With LAK, we obtain for KOs2O6 [Fd-3m] an E_f of -1.42 eV per atom.

When Ni3V2O8 (Cmce) is measured, the volume is 10.70 Å³/atom (diffraction). With BEEF-vdW, we obtain for Ni3V2O8 [Cmce] a V/N of 11.1 Å^3/atom.

As measured, Na2SO3 (P-3) has a volume of 13.10 Å³/atom (diffraction). With revPBE, we obtain for disodium sulfite [P-3, #147] a V/N of 14.7 Å^3/atom.

Experiment gives NaAl11O17 (P63/mmc) a Young's modulus of 210 GPa (beta alumina, ceramic, nominal composition), a Poisson's ratio of 0.25 (beta alumina, ceramic, nominal composition), a C11 of 351 GPa (beta alumina, single crystal, optical interferometry) and a C12 of 143 GPa (beta alumina, single crystal, inelastic neutron scattering). Calculations on β-alumina (NaAl11O17) with RPBE yield a G_iso of 67.2 GPa, an orientation-averaged Young's modulus of 174 GPa, an effective isotropic Poisson ratio of 0.297, an elastic stiffness c11 of 298 GPa, an elastic stiffness c12 of 119 GPa and an elastic stiffness c13 of 58.7 GPa.

With PBE0, we obtain for rocksalt columbium carbide [Fm-3m, #225] (remark: the same as its TO mode, since it is a metal in this method) a LO(Γ) frequency of 549 cm⁻¹.

When Be2BO4H (Pbca) is measured, the volume is 8.25 Å³/atom (diffraction). With r²SCAN, we obtain for hambergite (Be2BO4H) a V/N of 8.2 Å^3/atom.

In experiments on Co2Sr2O5 (Ima2), the volume is 13.36 Å³/atom (diffraction). With PBE+D3, we obtain for Co2Sr2O5 [Ima2, #46] a V/N of 13.0 Å^3/atom.

Experimentally, CuTlSe2 (I-42d) has a volume of 24.81 Å³/atom (diffraction). Calculations on chalcopyrite CuTlSe2 with optB88-vdW yield a V/N of 26.6 Å^3/atom.